DFT results

We ran r2SCAN on tetragonal RbMgBi (#129) and found that its calculated VBM–CBM gap is 0.85 eV.
We ran r2SCAN+rVV10 on trigonal Sn₃S₂Te (#164) (at the lattice parameters of Pb₃S₂Te) and found that its calculated VBM–CBM gap is 0.00 eV.
We ran r2SCAN on trigonal Ga₃N₂P (#157) and found that its calculated VBM–CBM gap is 0.51 eV.
As measured, unstrained BaTiO3 (tetragonal perovskite) has a band gap of 3.2 eV (approximate value). When rhombohedral BaTiO₃ (-2.4% strain along the [11̄00] axis, no transverse cell relaxation) is calculated with LDA, the calculated VBM–CBM gap is 2.04 eV.
We ran mTASK on monoclinic Mg₂CdTeSe₂ (#4) and found that its calculated VBM–CBM gap is 4.05 eV.
When trigonal ScAgSe₂ (#156) is calculated with HSE06, the calculated VBM–CBM gap is 2.09 eV.
When BaCaCO3F2 (P63/mmc) is calculated with PBEsol, the calculated VBM–CBM gap is 4.87 eV.
We ran evGW0@PBEsol on tetragonal CsRbLi₂Se₂ (#99) and found that its calculated VBM–CBM gap is 3.90 eV.
In experiments on SiP (Cmc21), the band gap is 1.71 eV. We ran HSE06+D3(BJ) on rhombohedral SiP (#166) and found that its calculated VBM–CBM gap is 1.06 eV.
We ran HSE06 on trigonal Ba₃Ga₃Ge₂SbO₁₄ (#150) and found that its calculated VBM–CBM gap is 4.99 eV.
We ran HSE06 on YRh4P3 (P4/mmm) and found that its calculated VBM–CBM gap is 0.00 eV.
We ran rMS-RPBEl on orthorhombic WHfSi₂ (#44) and found that its calculated VBM–CBM gap is 0.00 eV.
When L12-ordered CrPt₃ ((001) biaxial strain, ε = +1.5%) is calculated with HSE06, the calculated VBM–CBM gap is 0.00 eV.
We ran HSE06 on tetragonal Ta₂VC₃ (#123) and found that its calculated VBM–CBM gap is 0.00 eV.
When tetragonal Cu₈Co (#139) is calculated with PBEsol+SOC, the calculated VBM–CBM gap is 0.00 eV.
We ran rev-vdW-DF2 on rhombohedral In₂ScAlAs₄ (#160) and found that its calculated VBM–CBM gap is 0.68 eV.